DFT results

SnO2 (C2), -1% biaxial strain in the (001) plane by GGA-PBEsol => cell volume per atom 27 Å^3/atom; vs experiment: unstrained SnO2 (P42/mnm): volume 11.97 Å³/atom (diffraction)
AlGaAsSb (P3m1), ε_biax = -2% in the (0001) plane by GGA-PBEsol => cell volume per atom 25 Å^3/atom
Ca2H3PO6 (P-62m) by r²SCAN => cell volume per atom 10 Å^3/atom
Zn3Hg2S4Se (R3m) by PET-MAD-S 1.6 (machine-learned potential) => cell volume per atom 23 Å^3/atom